With PET-MAD-S 1.6 (machine-learned potential), we obtain for In$_3$GaP$_2$As$_2$ (space group #38) (+3.38% shear strain between [100] and [010]) an energy relative to the unstrained cell of 1.898 meV/atom and a shear stress of 0.690 GPa.

Calculations on SrCl2 (space group P42/mnm) with hybrid DFT (HSE06) yield a calculated band gap of 6.62 eV. When SrCl2 (Fm-3m) is measured, the band gap is 7.5 eV (Cl K and L2).

With DFT-PBEsol, we obtain for In$_2$Ga$_3$As$_2$Sb$_3$ (space group #44) a bulk modulus of 53 GPa.

Calculations on In$_2$Ga$_2$AlAs$_5$ (space group #44) with hybrid DFT (HSE06) yield a calculated smallest direct gap of 1.078 eV and a hole mass (harmonic mean over directions) of 0.142 m_e.